| formula | symmetry | case | experiment | method | remark | computed band gap [eV] |
|---|---|---|---|---|---|---|
| Mo₂Se₃Te | P3m1 | -1% isotropic strain within the (0001) plane | Mo2Se3Te (alloy, P63/mmc): optical gap 1.42 eV (1 layer, photoluminescence peak) | GW (G0W0@PBE) | doubtful | 0.8 |